DFT results

Task: estimate the r²SCAN result for SrAuP [P-6m2].
Answer: unit cell dimension a 4.335 Å, unit-cell edge length c 12.80 Å, volumetric mass density 7.547 g/cm3 and ⟨d_NN⟩ 2.759 Å

Task: estimate the r²SCAN result for tetragonal Al5 Ni4 Rh1 [#123].
Answer: unit cell dimension a 2.885 Å, unit-cell edge length c 14.49 Å, volumetric mass density 6.509 g/cm3 and ⟨d_NN⟩ 2.494 Å

Task: estimate the r²SCAN result for rhombohedral Ba1 O6 Se2 Sr1 [#148] (+1% uniaxial strain along [1-100]).
Answer: unit cell dimension a 5.903 Å, unit-cell edge length c 17.99 Å, volumetric mass density 4.420 g/cm3, ⟨d_NN⟩ 1.895 Å, shortest Ba–X distance (X in the first shell) 2.798 Å and longest Ba bond length in the first coordination shell 2.808 Å

Q: What does r²SCAN give for Heusler VFe₂Si (at 7.5 GPa)?
A: The unit cell dimension a is 5.533 Å, the volumetric mass density is 7.478 g/cm3, the ⟨d_NN⟩ is 2.396 Å and the mean distance d_avg of the 8 nearest atoms from the Fe site is 2.396 Å.
As measured, VFe2Si (Fm-3m) at ambient pressure has a = 5.63 Å (diffraction).

Task: estimate the r²SCAN result for orthorhombic Sb1 Se1 Zr1 [#71].
Answer: unit cell dimension a 3.818 Å, unit cell dimension b 5.650 Å, unit-cell edge length c 13.12 Å, volumetric mass density 6.851 g/cm3 and ⟨d_NN⟩ 2.736 Å

Task: estimate the HSE06 result for monoclinic Al2 B2 Ga1 N5 [#8].
Answer: unit cell dimension a 14.93 Å, unit cell dimension b 2.871 Å, unit-cell edge length c 4.170 Å, volumetric mass density 4.166 g/cm3, ⟨d_NN⟩ 1.684 Å and lattice angle β of the conventional cell 106.2 degrees

Q: What does HSE06 give for monoclinic In1 Nb1 O4 [#13] (at 8 GPa)?
A: The unit cell dimension a is 4.800 Å, the unit cell dimension b is 5.688 Å, the unit-cell edge length c is 5.073 Å, the volumetric mass density is 6.517 g/cm3, the ⟨d_NN⟩ is 1.929 Å and the shortest O–X distance (X in the first shell) is 1.860 Å.
When In1 Nb1 O4 (P2/c) is measured, a = 4.836, b = 5.771, c = 5.144 Å (powder X-ray diffraction, on the paper's own axes).

Task: estimate the r²SCAN result for Al2B3N5 [R3m] (at 20 GPa).
Answer: unit cell dimension a 2.726 Å, unit-cell edge length c 33.64 Å, volumetric mass density 3.600 g/cm3, ⟨d_NN⟩ 1.594 Å, shortest N–X distance (X in the first shell) 1.498 Å and longest N bond length in the first coordination shell 1.836 Å

Q: What does r²SCAN give for trigonal Cd2 Mg1 S1 Se2 [#156]?
A: The unit cell dimension a is 3.915 Å, the unit-cell edge length c is 9.608 Å, the volumetric mass density is 5.719 g/cm3 and the ⟨d_NN⟩ is 2.745 Å.

Task: estimate the r²SCAN result for RuCoPbO6 [P312].
Answer: unit cell dimension a 5.038 Å, unit-cell edge length c 4.910 Å, volumetric mass density 7.128 g/cm3, ⟨d_NN⟩ 1.923 Å, shortest Co–X distance (X in the first shell) 1.858 Å and longest Co bond length in the first coordination shell 1.858 Å

Q: What does r²SCAN give for monoclinic As1 B5 Bi2 P2 [#5]?
A: The unit cell dimension a is 11.02 Å, the unit cell dimension b is 4.949 Å, the unit-cell edge length c is 7.787 Å, the volumetric mass density is 6.704 g/cm3, the ⟨d_NN⟩ is 2.053 Å and the lattice angle β of the conventional cell is 134.7 degrees.

Task: estimate the r²SCAN result for Mg3BN3 [P4/mmm] (+3% biaxial strain in the (001) plane).
Answer: unit cell dimension a 3.169 Å, unit-cell edge length c 7.764 Å, volumetric mass density 2.678 g/cm3, ⟨d_NN⟩ 1.751 Å, shortest Mg–X distance (X in the first shell) 1.995 Å and longest Mg bond length in the first coordination shell 2.306 Å
Experiment gives Mg3BN3 (hexagonal, Mg3BN3(I), low-pressure phase, P63/mmc) a density of 2.39 g/cm³.

Task: estimate the r²SCAN result for orthorhombic Cd2 Hg1 Mg2 Te5 [#44] (-0.8% biaxial strain in the (100) plane).
Answer: unit cell dimension a 4.663 Å, unit cell dimension b 22.91 Å, unit-cell edge length c 6.439 Å, volumetric mass density 5.369 g/cm3, ⟨d_NN⟩ 2.800 Å and shortest Hg–X distance (X in the first shell) 2.844 Å

Task: estimate the r²SCAN result for rhombohedral Cd1 Mg2 O4 Zn1 [#166] (at 10 GPa).
Answer: unit cell dimension a 3.012 Å, unit-cell edge length c 29.94 Å, volumetric mass density 6.148 g/cm3, ⟨d_NN⟩ 2.109 Å, shortest Zn–X distance (X in the first shell) 2.123 Å and longest Zn bond length in the first coordination shell 2.123 Å

Task: estimate the r²SCAN result for rock-salt ScN [Fm-3m].
Answer: unit cell dimension a 4.510 Å, volumetric mass density 4.270 g/cm3, ⟨d_NN⟩ 2.255 Å and mean separation ⟨d⟩ between nitrogen and its 6 closest neighbors 2.255 Å
In the lab, it shows a = 4.51 Å (rock-salt) and a density of 4.21 g/cm³ (cubic, theoretical (fully dense) density).

Task: estimate the r²SCAN result for monoclinic Ba2 Hf1 La1 O6 [#12].
Answer: unit cell dimension a 10.65 Å, unit cell dimension b 6.150 Å, unit-cell edge length c 6.225 Å, volumetric mass density 6.842 g/cm3, ⟨d_NN⟩ 2.232 Å and lattice angle β of the conventional cell 125.0 degrees

Task: estimate the r²SCAN result for Lu2BiAsO8 [C2] (-1.2% biaxial strain in the (001) plane).
Answer: unit cell dimension a 7.116 Å, unit cell dimension b 10.90 Å, unit-cell edge length c 5.038 Å, volumetric mass density 8.857 g/cm3, ⟨d_NN⟩ 1.919 Å and longest As bond length in the first coordination shell 1.725 Å

Task: estimate the HSE06 result for rhombohedral Al1 Ga2 In1 O6 [#148].
Answer: unit cell dimension a 5.156 Å, unit-cell edge length c 13.64 Å, volumetric mass density 5.982 g/cm3 and ⟨d_NN⟩ 1.928 Å

Task: estimate the r2SCAN+D3(BJ) result for monoclinic Al2 S3 [#12] (-1% biaxial strain in the (001) plane).
Answer: unit cell dimension a 13.20 Å, unit cell dimension b 3.642 Å, unit-cell edge length c 9.231 Å, volumetric mass density 2.270 g/cm3, ⟨d_NN⟩ 2.209 Å and shortest S–X distance (X in the first shell) 2.165 Å
In the lab, unstrained Al2 S3 (wurtzite, P63mc) shows a density of 2.55 g/cm³.

Task: estimate the r²SCAN result for Ac2SeSBr2 [P-4m2] (+1.5% biaxial strain in the (001) plane).
Answer: unit cell dimension a 5.275 Å, unit-cell edge length c 7.348 Å, volumetric mass density 5.888 g/cm3, ⟨d_NN⟩ 3.165 Å, shortest Br–X distance (X in the first shell) 3.402 Å and longest Br bond length in the first coordination shell 3.730 Å

Q: What does r2SCAN+D3(BJ) give for trigonal S5 Te1 Zr3 [#156] (at 1.5 GPa)?
A: The unit cell dimension a is 3.689 Å, the unit-cell edge length c is 17.59 Å, the volumetric mass density is 4.499 g/cm3, the ⟨d_NN⟩ is 2.590 Å, the shortest S–X distance (X in the first shell) is 2.520 Å and the longest S bond length in the first coordination shell is 2.569 Å.

Task: estimate the r²SCAN result for rhombohedral Pb5 Pt6 Sn1 [#155] (-0.75% biaxial strain in the (0001) plane).
Answer: unit cell dimension a 7.375 Å, unit-cell edge length c 16.62 Å, volumetric mass density 14.80 g/cm3, ⟨d_NN⟩ 2.766 Å, shortest Pb–X distance (X in the first shell) 2.776 Å and longest Pb bond length in the first coordination shell 2.896 Å

Task: estimate the HSE06 result for Ag2HgSiS3Se [Cm].
Answer: unit cell dimension a 8.014 Å, unit cell dimension b 7.917 Å, unit-cell edge length c 7.098 Å, volumetric mass density 5.500 g/cm3, ⟨d_NN⟩ 2.317 Å and lattice angle β of the conventional cell 123.8 degrees

Task: estimate the r²SCAN result for orthorhombic Ge1 O4 Zr1 [#65].
Answer: unit cell dimension a 6.529 Å, unit cell dimension b 6.682 Å, unit-cell edge length c 3.066 Å, volumetric mass density 5.657 g/cm3, ⟨d_NN⟩ 1.938 Å and shortest O–X distance (X in the first shell) 1.881 Å

Task: estimate the r²SCAN result for hexagonal Al3 Co1 Sn2 Y3 [#189].
Answer: unit cell dimension a 7.205 Å, unit-cell edge length c 4.272 Å, volumetric mass density 5.568 g/cm3 and ⟨d_NN⟩ 2.745 Å

Task: estimate the r²SCAN result for trigonal As2 Cs1 Rb1 Zn2 [#164].
Answer: unit cell dimension a 4.241 Å, unit-cell edge length c 11.38 Å, volumetric mass density 4.672 g/cm3 and ⟨d_NN⟩ 2.884 Å

Q: What does r²SCAN give for post-perovskite CaSnO₃ (+2% uniaxial strain along [100])?
A: The unit cell dimension a is 3.186 Å, the unit cell dimension b is 10.30 Å, the unit-cell edge length c is 7.523 Å, the volumetric mass density is 5.562 g/cm3, the ⟨d_NN⟩ is 2.131 Å and the shortest Sn–X distance (X in the first shell) is 2.047 Å.
Measurements on unstrained CaSnO3 (perovskite type, Pnma) find a density of 5.572 g/cm³ (X-ray cell volume).

Task: estimate the r²SCAN result for tetragonal Mg1 Ni1 O2 [#123].
Answer: unit cell dimension a 2.966 Å, unit-cell edge length c 4.187 Å, volumetric mass density 5.183 g/cm3 and ⟨d_NN⟩ 2.094 Å

Q: What does PBEsol give for CsIO3 [Pmn21]?
A: The unit cell dimension a is 6.525 Å, the unit cell dimension b is 4.583 Å, the unit-cell edge length c is 6.533 Å and the volumetric mass density is 5.232 g/cm3.
When CsIO3 (monoclinic) is measured, the density is 4.85 g/cm³.

Q: What does r²SCAN give for cubic In1 Pd3 [#221]?
A: The unit cell dimension a is 3.999 Å, the volumetric mass density is 11.27 g/cm3, the ⟨d_NN⟩ is 2.828 Å, the shortest Pd–X distance (X in the first shell) is 2.828 Å and the longest Pd bond length in the first coordination shell is 2.828 Å.

Q: What does r²SCAN give for PtNi3O6 [R3] (+1% biaxial strain in the (0001) plane)?
A: The unit cell dimension a is 5.041 Å, the unit-cell edge length c is 13.34 Å, the volumetric mass density is 7.925 g/cm3, the ⟨d_NN⟩ is 1.935 Å, the shortest O–X distance (X in the first shell) is 1.914 Å and the longest O bond length in the first coordination shell is 2.162 Å.

Task: estimate the r²SCAN result for delafossite AgAlO2 [R-3m] (-1.5% biaxial strain in the (10-10) plane).
Answer: unit cell dimension a 2.885 Å, unit-cell edge length c 18.11 Å, volumetric mass density 6.442 g/cm3, ⟨d_NN⟩ 1.942 Å, shortest Ag–X distance (X in the first shell) 2.076 Å and longest Ag bond length in the first coordination shell 2.076 Å
In experiments on unstrained AgAlO2 (3-layer polytype, R-3m), a = 2.887, c = 18.316 Å (powder XRD).